DFT results

Within PBEsol+D3(BJ), a (111)-oriented cubic potassium hexafluorogermanate surface (14.2 Å film) (remark: doubtful: it includes the strain energy of another functional's geometry) is found to have a surface energy of 0.22 J/m2.

Within r²SCAN, a neutral Fe vacancy (next to 8 Fe) in Fe11Co2Pt2Ni in Pmm2 (32-atom cell, from the pure elements) is found to have a formation energy of 1.72 eV.

Within GGA-PBEsol, hexagonal barium iridate (BaIrO3) in P63mc, No. 186 is found to have a volume of 14.5 Å³/atom. Experimentally, BaIrO3 (Pm-3m) has a volume of 13.79 Å³/atom (diffraction).

Within r²SCAN, a neutral arsenic vacancy defect in orthorhombic InGaAsSb in P2221, No. 17 (32-atom cell) is found to have a mean outward shift of the defect site's first shell of neighbours of 0.026 Å and a largest shift of a host atom of 0.574 Å.

Within DD-r2SCANH, a neutral interstitial hydrogen atom in tetragonal sodium thioantimonate (32-atom cell) is found to have a calculated widest gap near the Fermi level of 1.901 eV, a calculated gap between filled and empty levels of 1.901 eV, a net spin moment of the cell of 1 μB and a largest spin moment on one atom of 0.215 μB.

Within GGA-PBEsol, Nb substituting for Ti in TiMnFe4 in F-43m (1 in 4) is found to have a density of states within about 0.4 eV of the Fermi level of 0.958 states/eV per atom, a spin polarisation near the Fermi level of 7.92 %, a net spin moment of the cell of 39.33 μB and a largest spin moment on one atom of 3.272 μB.

Within HSE, an aluminum substitutional on gallium in monoclinic Ti3Zn2Ga in C2/m, No. 12 (1 in 6) is found to have a substitution energy of 0.29 eV.

monoclinic AgAuP2O4 in Pm, No. 6 was studied in rev-vdW-DF2, where its formation energy equals -1.17 eV/atom.

Within r²SCAN, a gallium substitutional on manganese in rhombohedral MnIn2GeO6 in R3, No. 146 (1 in 4) is found to have a lattice constant a of 5.315 Å, a lattice constant c of 14.04 Å, a mean distance from the doped site to its 3 nearest neighbours of 1.921 Å and a change in volume per atom of -0.113 %.

Within r2SCAN+SOC, In substituting for Au in Nb3AuN in R-3m (1 in 7) is found to have a density of states within about 0.4 eV of the Fermi level of 0.731 states/eV per atom.

orthorhombic KLi2Sb in Pmmn, No. 59 was studied in r²SCAN, where its formation energy equals -0.70 eV/atom.

A sheet of MoReS4 in Pm (1 layer) was studied in rev-vdW-DF2, where its ionization energy equals 4.64 eV.

A manganese substitutional on chromium in triclinic Cr2Hf2C3 in P-1, No. 2 (1 in 10) was studied in HSE, where its density of states within about 0.4 eV of the Fermi level equals 0.277 states/eV per atom, its spin polarisation near the Fermi level equals 11.49 %, its net spin moment of the cell equals 17.46 μB and its largest spin moment on one atom equals 3.245 μB.

Within r²SCAN, a neutral zinc antisite on the tin site (4-fold site) in tetragonal Sr2Rh4ZnSn3 in P-4m2, No. 115 (30-atom cell, from the pure elements) is found to have a formation energy of 0.62 eV.

W substituting for Ni in Ni in Fm-3m (12.5% W) was studied in GGA-PBEsol, where its lattice constant a equals 3.529 Å, its mean distance from the doped site to its 12 nearest neighbours equals 2.496 Å and its change in volume per atom equals 5.918 %.

A neutral vanadium antisite on the tantalum site in orthorhombic TaVMn in Imma, No. 74 (36-atom cell, from the pure elements) was studied in GGA-PBEsol, where its formation energy equals 0.61 eV.

Fe substituting for Ru in layered perovskite Sr2RuO4 in I4/mmm (1 in 5) was studied in HSE, where its net spin moment of the cell equals 0.007 μB and its largest spin moment on one atom equals 4.105 μB.

Within GGA-PBEsol, Ta16AgAu in C2/m is found to have a volume of 17.6 Å³/atom.

Within vdW-DF2, Ru substituting for Ir in IrGaAl4 in Fddd (1 in 4) (remark: doubtful: it includes the strain energy of another functional's geometry) is found to have a substitution energy of 1.30 eV.

Within r²SCAN, tetragonal Pd5AuIn4 in P4/mmm, No. 123 is found to have a density of states within about 0.4 eV of the Fermi level of 0.315 states/eV per atom.

Within HISS, a (110)-oriented tetragonal GeSi2 surface in I41/amd, No. 141 (6.9 Å film, hydrogen-capped) is found to have a calculated smallest direct gap of 2.668 eV.

Within rVV10+SOC, a 2D form of rhombohedral uranyl fluoride (UO2F2) in R-3m, No. 166 (2 layers) is found to have a hole mass (harmonic mean over directions) of 4.351 m_e.

A bismuth substitutional on lead in hexagonal La5Pb3S in P63/mcm, No. 193 (1 in 12) was studied in HSEsol, where its density of states within about 0.4 eV of the Fermi level equals 0.533 states/eV per atom.

Within BLYP, a (11-20)-oriented trigonal GaPbIO6 surface in P312, No. 149 (5.2 Å film) (remark: doubtful: it includes the strain energy of another functional's geometry) is found to have a surface energy of 0.67 J/m2.